Calculated properties

Crystal & Space group & System & Method & Result & observed \\
\hline
MgZr2Ti & P4/mmm & - & r2SCAN & lattice constant a 3.038 Å; lattice constant c 9.376 Å & - \\
In2Si2O7 & Fd-3m & Pd substituting for Si, 1 in 8 & HSE06 & lattice constant a 9.481 Å; mean distance from the doped site to its 6 nearest neighbours 1.957 Å; change in volume per atom 2.200 % & - \\
tetragonal NbIr & P4/mmm & W-on-Nb substitution (W_Nb), 6.25% W & r2SCAN & lattice constant a 2.856 Å; lattice constant c 3.871 Å; mean distance from the doped site to its 12 nearest neighbours 2.773 Å; change in volume per atom -0.323 % & - \\
cubic Ba2TmNbO6 & Fm-3m & - & PBEsol & lattice constant a 8.366 Å & - \\
cubic BaPdSi & P213 & - & r2SCAN & lattice constant a 6.703 Å; density 5.994 g/cm³; mean distance to the nearest neighbour 2.642 Å; shortest distance between two atoms 2.403 Å & a = 6.666 Å (powder X-ray diffraction) \\
rhombohedral SnSbAs2 & R3m & Pb-on-Sb substitution (Pb_Sb), 1 in 7 & r2SCAN+rVV10 & lattice constant a 3.966 Å; lattice constant c 22.62 Å; mean distance from the doped site to its 3 nearest neighbours 2.919 Å; change in volume per atom -0.042 % & - \\
hexagonal Hf4GaGeC2 & P-6m2 & Cl-on-C substitution (Cl_C), 1 in 8 & r2SCAN & lattice constant a 3.308 Å; lattice constant c 13.73 Å; mean distance from the doped site to its 6 nearest neighbours 2.449 Å; change in volume per atom 1.587 % & - \\
Cd2ZnSSe2 & Pm & I substituting for Se (site 3 of 4), 1 in 8 & r2SCAN & lattice constant a 7.368 Å; lattice constant b 4.162 Å; lattice constant c 10.29 Å; mean distance from the doped site to its 4 nearest neighbours 2.961 Å; change in volume per atom 3.548 % & - \\
monoclinic PdNb2Se6 & C2/m & - & r2SCAN+D3(BJ) & lattice constant a 12.53 Å; lattice constant b 3.382 Å; lattice constant c 10.44 Å & - \\
Ti3AlC & Pm-3m & Ge substituting for Ti, 1 in 24 & r2SCAN & lattice constant a 4.163 Å; mean distance from the doped site to its 2 nearest neighbours 2.039 Å; change in volume per atom -0.273 % & - \\
beta-HgS & - & O-on-S substitution (O_S), 12.5% O & r2SCAN & lattice constant a 5.838 Å; mean distance from the doped site to its 4 nearest neighbours 2.321 Å; change in volume per atom -4.526 % & - \\
tetragonal CaAu4Ag2 & I4/mmm & - & r2SCAN & lattice constant a 7.139 Å; lattice constant c 5.375 Å; density 12.65 g/cm³; mean distance to the nearest neighbour 2.813 Å; shortest distance between two atoms 2.687 Å & - \\
tetragonal MgScHf & P4/nmm & - & r2SCAN & lattice constant a 3.214 Å; lattice constant c 13.31 Å; density 5.984 g/cm³; mean distance to the nearest neighbour 3.132 Å; shortest distance between two atoms 3.101 Å & - \\
rhombohedral Sc2Pt3Al & R-3m & Hf-on-Sc substitution (Hf_Sc), 25% Hf & r2SCAN & lattice constant a 5.379 Å; lattice constant c 12.12 Å; mean distance from the doped site to its 16 nearest neighbours 3.107 Å; change in volume per atom -0.092 % & - \\
LaNiAl & P21/c & Zn substituting for Al, 1 in 8 & r2SCAN & lattice constant a 5.969 Å; lattice constant b 6.433 Å; lattice constant c 8.183 Å; mean distance from the doped site to its 3 nearest neighbours 2.432 Å; change in volume per atom -0.223 % & - \\
W2Cr2CN3 & P-6m2 & - & r2SCAN & lattice constant a 2.792 Å; lattice constant c 10.92 Å & - \\
monoclinic CaRhSn2 & P21/m & - & r2SCAN & lattice constant a 4.368 Å; lattice constant b 7.465 Å; lattice constant c 5.867 Å; density 7.112 g/cm³; mean distance to the nearest neighbour 2.795 Å; mean distance from Ca to its 13 nearest neighbours 3.348 Å & - \\
hexagonal InGaSTe & P-6m2 & - & r2SCAN+D3(BJ) & lattice constant a 3.951 Å; lattice constant c 16.75 Å & - \\
tetragonal HfRhNi2 & P4/mmm & - & r2SCAN & lattice constant a 3.750 Å; lattice constant c 3.840 Å & - \\
hexagonal Mn6BGe2 & P-62m & - & r2SCAN & lattice constant a 6.466 Å; lattice constant c 3.177 Å & - \\
tetragonal Nb2Pt9Al & P4/mmm & - & r2SCAN & lattice constant a 3.948 Å; lattice constant c 11.86 Å & - \\
tetragonal Rb4KF5 & I4/mmm & - & HSE06 & lattice constant a 3.986 Å; lattice constant c 28.13 Å; density 3.536 g/cm³; mean distance to the nearest neighbour 2.767 Å; shortest distance between two atoms 2.706 Å & - \\
monoclinic Cd2Zn4SSe5 & Cm & Al-on-Zn substitution (Al_Zn) (site 4 of 4), 1 in 12 & r2SCAN & lattice constant a 13.55 Å; lattice constant b 4.090 Å; lattice constant c 11.69 Å; mean distance from the doped site to its 4 nearest neighbours 2.424 Å; change in volume per atom 1.323 % & - \\
monoclinic CdGa4O7 & C2/c & Si-on-Ga substitution (Si_Ga) (site 2 of 2), 1 in 8 & r2SCAN & lattice constant a 13.07 Å; lattice constant b 9.143 Å; lattice constant c 5.536 Å; mean distance from the doped site to its 4 nearest neighbours 1.650 Å; change in volume per atom -0.139 % & - \\